First-principles data

We ran DFT-PBEsol on ZnWTi2 (Fm-3m) and found that its Poisson's ratio (Hill average) is 0.357, its longitudinal speed of sound in a polycrystal is 5.002 km/s, its transverse speed of sound in a polycrystal is 2.357 km/s and its elastic Debye temperature is 318.9 K.

We ran DFT-PBEsol on Zn3Mg2S4Se (R3m) and found that its hole mass (harmonic mean over directions) is 0.403 m_e, its shear modulus (Hill average) is 24.07 GPa, its Young's modulus (Hill average) is 64.39 GPa, its elastic constant C11 is 102.3 GPa and its elastic constant C12 is 51.93 GPa.

When LaGd3Y4Bi4 (C2/m) is calculated with DFT-HSE06, the density of states within about 0.4 eV of the Fermi level is 0.589 states/eV per atom, the spin polarisation near the Fermi level is 4.76 %, the largest spin moment on one atom is 7.775 μB and the energy of mixing from LaYBi and GdYBi in the I4/mmm structure is 9.62 meV/atom.

When Cu7P (Fm-3m) is calculated with PET-MAD-S 1.6 (machine-learned potential), the longitudinal speed of sound in a polycrystal is 4.921 km/s, the transverse speed of sound in a polycrystal is 2.357 km/s and the elastic Debye temperature is 348.3 K.

When Co2YSiSb (I4mm) is calculated with rev-vdW-DF2, the net magnetic moment is 0.18 μB per atom.

We ran DFT-HSE06 on Ga3AlAsSb3 (Pmm2) (+2.4% biaxial strain in the (100) plane) and found that its calculated smallest direct gap is 0.501 eV, its energy relative to the unstrained cell is 12.76 meV/atom and its mean in-plane stress, positive in tension is 2.901 GPa.

When cubic lutetium dihydride ([001], [110] shear strain component = +3%) is calculated with DFT-r2SCAN, the lowest optical phonon at the zone centre (negative if imaginary) is 943.8 cm⁻¹, the electron-phonon coupling constant λ is 0.328 and the electrons' mean free path at 300 K is 10.16 nm.

We ran r2SCAN+D3(BJ) on MoBa3O6 (C2/m) (+2% biaxial (010) strain at constant perpendicular cell length) (remark: without LO-TO splitting) and found that its highest zone-center phonon frequency is 741 cm⁻¹.

We ran DFT-r2SCAN on HfIr (P4/mmm) (remark: without LO-TO splitting) and found that its highest zone-center phonon frequency is 137 cm⁻¹.

When Ga2MgGeO6 (R3) (constrained to the MgGa2SnO6 lattice) is calculated with r2SCAN+D3(BJ) (remark: without LO-TO splitting), the highest zone-center phonon frequency is 640 cm⁻¹.

When CrV3B8 (P6/mmm) is calculated with PBEsol+DMFT, the largest lasting moment of a d shell in the paramagnet is 0.748 μB, the largest instantaneous moment of a d shell is 2.037 μB and the mass enhancement of the quasiparticles is 1.565.

When TiMo2Ru (F-43m) (at 9 GPa) is calculated with MS2, the calculated band gap is 0.00 eV.

When scheelite-type strontium molybdate (+4.5% biaxial (100) strain at constant perpendicular cell length) is calculated with DFT-HSE06, the calculated smallest direct gap is 5.221 eV.

We ran DFT-r2SCAN on Zn5BeSSe5 (Pm) (pressure: 0.5 GPa) (remark: without LO-TO splitting) and found that its highest zone-center phonon frequency is 478 cm⁻¹.

When Sr2MgAu (R3m) is calculated with PET-OMat-S (machine-learned potential) (remark: without LO-TO splitting), the highest zone-center phonon frequency is 248 cm⁻¹.

When rock-salt NaCl (Fm-3m) (+2.4% biaxial strain in the (110) plane) is calculated with DFT-PBEsol, the volume is 22.8 Å³ per atom. In experiments on unstrained NaCl (Fm-3m), the volume is 22.43 Å³/atom (298 K, diffraction).

We ran DFT-PBEsol on Cr3VB2 (Fmm2) (-0.8% strain applied along the [001] axis) (remark: without LO-TO splitting) and found that its highest zone-center phonon frequency is 681 cm⁻¹.

We ran PET-OMAD-S (machine-learned potential) on SrCaO2 (P4/mmm) (at 8 GPa) (remark: without LO-TO splitting) and found that its highest zone-center phonon frequency is 403 cm⁻¹.

We ran DFT-PBEsol on Fe3Cu3Sb2As (P-6) (remark: not the ground state) and found that its calculated band gap is 0.00 eV.

When Pt2Co5Mn (I4/mmm) is calculated with DFT-r2SCAN, the density of states within about 0.2 eV of the Fermi level is 0.535 states/eV per atom, the spin polarisation near the Fermi level is -46.68 % and the largest spin moment on one atom is 3.736 μB.

When LaPtZn (P-6m2) is calculated with DFT-PBEsol, the density of states within about 0.2 eV of the Fermi level is 0.634 states/eV per atom, the mean Fermi velocity is 4.748 10⁵ m/s, the shear modulus (Hill average) is 14.76 GPa, the Young's modulus (Hill average) is 42.04 GPa, the elastic constant C11 is 138.8 GPa and the elastic constant C12 is 127.2 GPa.

When Al4In2N3As3 (P3m1) is calculated with MACE-MPA-0 (machine-learned potential), the bulk modulus is 89 GPa.

We ran DFT-r2SCAN on ZnRb2GeS4 (I-42m) and found that its mean electron effective mass is 0.69 electron masses.

We ran DFT-r2SCAN on RbBrF2 (P63/mmc) (biaxial ε∥ = -2%, (0001) plane) and found that its calculated smallest direct gap is 3.312 eV.